Calculated properties

GW (G0W0 from r2SCAN) predicts that HfS$_2$ (R-3m) (-1% [0001] uniaxial strain) (remark: doubtful: the step to a band edge, which was taken from another method's bands, may not hold here) has a calculated bandgap energy of 2.17 eV. As measured, HfS2 (P-3m1) has a band gap of 1.96 eV (n-type).
PET-OMAD-S (machine-learned potential) gives InSc$_5$N$_6$ (Pmmm) a VRH shear modulus G of 139.4 GPa, an E$_{VRH}$ of 338.2 GPa, a Hill-averaged Poisson ratio of 0.213, a v$_L$ (polycrystal) of 8.614 km/s, a v$_t$ (polycrystal) of 5.202 km/s and a θ$_D$ from the mean sound velocity of 761.2 K.
r²SCAN predicts that Cs$_2$SeCl$_4$Br$_2$ (I4/mmm) has a calculated bandgap energy of 2.38 eV.
r²SCAN gives SnThK$_2$Se$_3$S (Pm) a static k value of 22.9.
r²SCAN predicts that beta-HfBaP$_2$O$_8$ (biaxial ε$_∥$ = -1.5%, (0001) plane) has a strain component in the direction normal to (0001) of 1.220 %.
r²SCAN predicts that Al$_2$Sr$_3$As$_3$P (C2) has a mean nearest-neighbour (NN) distance of phosphorus for a coordination number of 2 of 2.390 Å and a mean nearest-neighbour (NN) distance of arsenic for a coordination number of 2 of 2.502 Å.
r2SCAN+rVV10 gives MnW$_3$ (Cmmm) a volume per atom of 15.0 Å³/atom.
LDA gives PbGeSi$_6$ (Cm) (remark: without LO-TO splitting) a highest phonon wavenumber at q = 0 (without LO–TO splitting) of 480 cm-1.
HSE gives Nb3Sn (Pm-3n) (on the lattice of Mo3Sn) a calculated bandgap energy of 0.00 eV. Experiment gives unstrained Nb3Sn (A15, Pm-3n) a band gap of 0 eV (a metal, no gap).
mBEEF predicts that TiAgCl6 (P-1) (remark: doubtful: it includes the strain energy of another functional's geometry) has a formation enthalpy of -1.23 eV/atom.
r2SCAN+D3(BJ)-ATM predicts that Na2ThBr3Cl3 (P31m) has a mean clamped-ion dielectric constant of 2.819, a long-wavelength index of refraction (isotropic average) of 1.679 and an optical birefringence (extraordinary minus ordinary) of -0.059.
HSE gives Ni$_8$Co (I4/mmm) a volume per atom of 11.2 Å³/atom.
LDA predicts that Al$_4$IrCaSi$_2$ (P4/mmm) has a density of states within about 0.2 eV of the Fermi energy of 0.203 states/eV per atom.
PET-OMat-S (machine-learned potential) predicts that Ti$_4$N (Cmmm) (remark: without LO-TO splitting) has a highest phonon wavenumber at q = 0 (without LO–TO splitting) of 583 cm-1.
PET-OMat-S (machine-learned potential) gives AgLa$_3$Mg$_2$ (P4/mmm) (remark: without LO-TO splitting) a highest phonon wavenumber at q = 0 (without LO–TO splitting) of 194 cm-1.
LDA gives Al$_2$Cs$_2$As$_2$S (C2/m) (using the Cs$_2$Al$_2$P$_2$S cell parameters) a calculated minimum direct band gap of 1.772 eV.
HSE gives CdLaMg$_4$ (P4/mmm) a bulk modulus of 38 GPa.
GGA-PBEsol gives AlGa3TiO8 (Cm) (at 15 GPa) a lowest optical phonon frequency at Γ (imaginary shown as negative) of 55.50 cm-1, a mean clamped-ion dielectric constant of 4.340 and a long-wavelength index of refraction (isotropic average) of 2.083.
r²SCAN gives D022 Ga$_3$Nb (+1.6% [001] uniaxial strain) a volume per atom of 15.8 Å³/atom. As measured, unstrained Ga3Nb (I4/mmm) has a volume of 15.69 Å³/atom (diffraction).
HSE12s gives AuCuTlRbI$_4$ (C2) (+1% [100] uniaxial strain) (remark: doubtful: the k-points may have missed a band edge, or a crossing of bands) a calculated minimum direct band gap of 3.814 eV.
GGA-PBEsol gives K2AuI (Fm-3m) a bulk modulus of 16 GPa.
r²SCAN gives B$_3$PAsSb (Cm) (-1.6% [100] uniaxial strain) a volume per atom of 14.1 Å³/atom.
MACE-MPA-0+D3(BJ) (machine-learned potential) gives ordered Ca$_2$NCl$_{0.5}$I$_{0.5}$ (P-6m2) (external pressure of 4 GPa) a volume per atom of 19.2 Å³/atom.
GGA-PBEsol gives PdBa$_2$O$_4$ (Cmmm) a volume per atom of 19.0 Å³/atom.